{"compound": "Li5SbO5", "space_group": "C2/m", "system": "+3% uniaxial strain along [001]", "method": "DFT-PBEsol", "longest center-to-vertex distance in the Li coordination polyhedron [angstrom]": 2.236, "mean strain normal to the load axis [%]": -0.445}
{"compound": "orthorhombic molybdenum hemicarbide", "system": "uniaxial [100] strain of +1.5%", "method": "DFT-PBE", "unit-cell parameter a [angstrom]": 4.819, "b [angstrom]": 6.021, "cell parameter along the c axis [angstrom]": 5.189, "mass density [g/cm^3]": 8.996, "average distance from each atom to its closest neighbor [angstrom]": 2.103, "shortest center-to-vertex distance in the Mo coordination polyhedron [angstrom]": 2.103, "lab value": "Mo2C (orthorhombic beta phase, Pbcn): a = 4.733, b = 6.029, c = 5.205 Å (300 K, Pbcn setting, powder XRD, on the paper's own axes); unstrained Mo2C (β, orthorhombic, Pbcn): density = 9.18 g/cm³"}
{"compound": "Li₂InSn", "space_group": "Fm-3m, no. 225", "method": "DFT-PBEsol", "mass density [g/cm^3]": 5.394, "average distance from each atom to its closest neighbor [angstrom]": 2.914, "unit-cell parameter a [angstrom]": 6.729, "mean Sn-site bond distance (CN = 8) [angstrom]": 2.914}
{"compound": "BaAgBi", "space_group": "P63/mmc", "method": "optB88-vdW", "remark": "without LO-TO splitting", "highest phonon wavenumber at q = 0 (without LO–TO splitting) [cm⁻¹]": 119}